| formula | space group | case | method | remark | result | measured |
|---|---|---|---|---|---|---|
| KAg3Se2 | C2/m | - | r²SCAN | - | formation energy per atom -0.5 eV atom⁻¹ | - |
| ZrTiInC | P-6m2 | - | GGA-PBEsol | - | net magnetic moment μ 0.0 Bohr magnetons per atom | - |
| Hg3ZrSe2Cl6 | P21/c | - | r2SCAN+rVV10 with independent particles and HSE06's gap, where absorption reaches 1 per μm | by direct transitions alone, 0.24 eV above the indirect gap | photon energy at α = 1 × 10⁴ cm⁻¹ 4.06 eV | - |
| CdTaSbO6 | P312 | - | HSE | - | atomic volume 13 Å³/atom | - |
| RbPt2Se3 | R-3m | - | r2SCAN+rVV10 | - | minimum over directions of the lattice thermal conductivity κ_l at room temperature from r2SCAN Boltzmann transport 0.71 W/mK; relative coherence contribution to the lattice thermal conductivity at room temperature (dispersion-corrected r2SCAN) 4 %; mean phonon Γ/ω (r2SCAN+vdW, 300 K) 0.9 %; lattice thermal conductivity anisotropy ratio κ_max/κ_min at room temperature (BTE, r2SCAN) 5.27; Λ at κ_cum/κ_L = 0.5 (r2SCAN phonon BTE, 300 K) 37.1 nm; directionally averaged lattice thermal conductivity κ_l at room temperature for a monoisotopic composition (Peierls–Boltzmann equation, r2SCAN) 2.80 W/mK | - |
| 3R-MoS2 | R3m | - | r2SCAN+D4 | - | atomic volume 18 Å³/atom | volume 17.61 Å³/atom (diffraction) |
| Th2PdSi3 | P6/mmm | - | r²SCAN | - | atomic volume 21 Å³/atom | - |
| LiNbWO6 | R3 | - | HSE | - | high-frequency relative permittivity 4.66; lowest optical phonon frequency ω_opt(Γ) 123 cm⁻¹; wavenumber of the highest vibrational mode at the Brillouin zone center with TO–LO splitting 1007 cm⁻¹ | - |
| K3NaAu2P2 | Pm | - | r2SCAN+rVV10 | - | static ε_r 14 | - |
| InNb6Te8 | P-3 | - | r2SCAN+rVV10, from the Fermi surface | - | ⟨ħω_p⟩ 2.01 eV | - |
| AgZn2GaTe4 | I-42m | carriers: electrons | a calculation of masses (PBEsol's bands fitted to HSE06's, with spin-orbit coupling) | - | effective mass m* of electrons along the axis of smallest mass from the HSE06 hybrid functional 0.12 m₀; HSE06 electron effective mass along the heaviest direction 0.12 m₀; HSE06 electron DOS mass 0.11 m₀; assured HSE06 electron DOS effective mass 0.11 m₀; electron complexity factor (HSE06) 0.9; assured electron complexity factor (HSE06) 0.9 | - |
| Ge5Sb2Se8 | Cm | - | r2SCAN+rVV10 | - | net magnetic moment μ 0.0 Bohr magnetons per atom | - |
| CsCdNbTe4 | I-4 | - | r²SCAN | - | net magnetic moment μ 0.0 Bohr magnetons per atom | - |
| SrTe2I | Cmcm | - | r2SCAN+rVV10 | - | density 5.72 g/cc; energy above the convex hull of competing phases 35 meV/atom; E_coh 3.31 eV atom⁻¹; N(E_F) 0.17 per eV per atom | - |
| AcCrS3 | Imma | - | r2SCAN+rVV10 | - | electron density-of-states effective mass 0.66 m₀; effective electron mass m_n* in the direction of lowest mass 0.36 m₀; electron effective mass in the heaviest direction 0.84 m₀; vertical energy gap from the conduction band edge to the next band up 0.35 eV; density of states effective mass of holes m_dh 0.64 m₀; minimum eigenvalue of the hole effective-mass tensor 0.24 m₀ | - |
| K2Au5P2 | R-3m | - | r²SCAN | - | net magnetic moment μ 0.0 Bohr magnetons per atom | - |
| HoAl2 | Fd-3m | - | PBEsol, fully quasi-harmonic | - | mean linear thermal expansion coefficient at room temperature (full QHA, PBEsol) 11.9 ppm/K | - |
| Li5CuI3Br3 | P31m | - | r2SCAN+D4 | - | electron density-of-states effective mass 0.37 m₀; minimum CB to CB+1 separation ΔE_min around the CBM 1.17 eV; effective electron mass m_n* in the direction of lowest mass 0.35 m₀; electron effective mass in the heaviest direction 0.39 m₀; vertical energy gap from the conduction band edge to the next band up 1.29 eV; density of states effective mass of holes m_dh 6.67 m₀ | - |
| K2MoSe4 | Pnma | - | r2SCAN, of the electrons alone, at long wavelengths | - | n_max − n_min 0.241; RI 2.410 | - |
| ZrHSe | R-3m | - | r²SCAN | - | formation energy per atom -1.1 eV atom⁻¹ | - |
| CsHg2ScCl6 | I-4m2 | - | r2SCAN+rVV10 | - | net magnetic moment μ 0.0 Bohr magnetons per atom | - |
| Nd2Ti3O9 | C2/m | - | r²SCAN | - | density 5.55 g/cc; energy above the convex hull of competing phases 12 meV/atom | - |
| CaAl2O4 | P63 | - | r²SCAN | - | theoretical Kane energy E_P of the lowest direct interband transition 0.00 eV | - |
| MgAl2As2 | R-3m | - | HSE | - | theoretical direct gap E_g^dir 2.00 eV; density 3.54 g/cc | - |